Simulation summary

[HISS] Ba2LaRuS5O (I4mm) (remark: not the ground state): net spin moment = 0.30 μ_B/atom
[TASK] WCrB (100) surface (Immm), 9.1-Å-thick slab: DOS near EF (about ±0.2 eV) = 0.579 states/eV per atom
[HISS] GdCuO3 (100) surface (Pnma), 9.4-Å-thick slab: net spin moment = 1.40 μ_B/atom
[TASK] AgHgSI (010) surface (P212121), 11.3-Å-thick slab: electron affinity (EA) = 3.34 eV
[HSE06+D3(BJ)] WVS3Se (P3m1), P substituting for S (site 1 of 6), 1 in 18: DOS near EF (about ±0.4 eV) = 0.118 states/eV per atom, spin polarisation near the Fermi level = -0.30 %, total spin moment per cell = 6.083 Bohr magnetons, max. atomic spin moment ms = 1.060 Bohr magnetons
[DFT-PBEsol] BaGa4 (I4/mmm), substitutional calcium on the barium site, 1/5 substitution: energy of substitution = 0.54 eV
[DFT-PBEsol] tetragonal lead titanate: Voigt–Reuss–Hill shear modulus = 47.06 GPa, aggregate Young's modulus Y (VRH) = 118.4 GPa, elastic constant C11 = 250.3 GPa, elastic constant C12 = 104.7 GPa, elastic constant C13 = 75.28 GPa, elastic constant C33 = 51.85 GPa [lab value: Young's modulus = 81 GPa (298 K), C11 = 235 GPa (perovskite, 300 K, Brillouin scattering), C12 = 90 GPa (tetragonal), C13 = 70 GPa (tetragonal), C33 = 105 GPa (single crystal, Brillouin scattering)]
[vdW-DF3-opt1] VCr5 (010) surface (Cmmm), 12.0-Å-thick slab (remark: doubtful: it includes the strain energy of another functional's geometry): surface energy per unit area = 3.61 J/m2
[DFT (r2SCAN)] stannite-type CZTSe, substitutional antimony on the selenium site, 1/16 substitution (remark: doubtful): energy of substitution = 1.41 eV
[PBEsol+DMFT] MnFe3Co (Cm): theoretical energy band gap = 0.00 eV
[vdW-DF3-opt2] Y4PtIn3 (P4/mmm): theoretical energy band gap = 0.00 eV
[DFT (r2SCAN)] HfTa2Nb2C5 (R-3m), substitutional zirconium on the tantalum site, 1/8 substitution: length of lattice vector a = 3.194 Å, c-axis lattice parameter = 39.05 Å, mean distance between the dopant and its 6 nearest neighbours = 2.289 Å, ΔV_atom/V_atom = 0.739 %